First-principles data

Q: What does LDA give for Zr$_{2}$Se$_{3}$Te in Cm ((100) biaxial strain, ε = +1%)?
A: The volume is 26 A^3/atom.

Q: What does MACE-MPA-0 (machine-learned potential) give for AuIn3Sn4 in C2/m?
A: The volume is 29 A^3/atom.

Task: estimate the PBE result for IrAl$_{5}$Cu in P-6m2.
Answer: volume 15 A^3/atom

Task: estimate the MACE-MPA-0 (machine-learned potential) result for KNa$_{2}$PS$_{4}$ in I-42m.
Answer: volume 26 A^3/atom

Task: estimate the PBE result for Tl$_{2}$HCl in P4/mbm.
Answer: volume 26 A^3/atom

Q: What does r²SCAN give for ZnGaAlSe$_{4}$ in I-4?
A: The volume is 24 A^3/atom.

In experiments on CuSn (P63/mmc), the volume is 19.33 Å³/atom (diffraction).
Task: estimate the PBEsol+D3(BJ) result for CuSn in P4/mmm.
Answer: volume 17 A^3/atom

Q: What does SevenNet-l3i5 (machine-learned potential) give for Pt$_{4}$CuAl$_{10}$ in I4/mmm (uniaxial [110] strain of +1.2%)?
A: The volume is 17 A^3/atom.

Task: estimate the PBE result for GeSi$_{3}$O$_{8}$ in C2/m.
Answer: volume 9 A^3/atom

Task: estimate the r²SCAN result for NbTi$_{3}$Si$_{4}$ in Pmmm.
Answer: volume 15 A^3/atom

Q: What does rev-vdW-DF2 give for Pb$_{2}$Si$_{4}$C$_{3}$Ge$_{3}$ in P3m1?
A: The volume is 17 A^3/atom.

Q: What does PET-MAD-S 1.6 (machine-learned potential) give for L11 NiCu (P = 2 GPa)?
A: The volume is 11 A^3/atom.

In experiments on CuScS2 (P3m1), the volume is 18.40 Å³/atom (diffraction).
Task: estimate the PBE result for CuScS$_{2}$ in I-42d.
Answer: volume 21 A^3/atom

Q: What does r²SCAN give for TiSi$_{3}$O$_{8}$ in P-4m2 (ordered, space group Pmm2)?
A: The volume is 19 A^3/atom.

Measurements on La2CuO4 (Cmce) find a volume of 13.58 Å³/atom (diffraction).
Q: What does PBEsol give for T′-La2CuO4 in I4/mmm?
A: The volume is 14 A^3/atom.

Q: What does RPBE give for Zn$_{4}$S$_{3}$Se in P3m1?
A: The volume is 22 A^3/atom.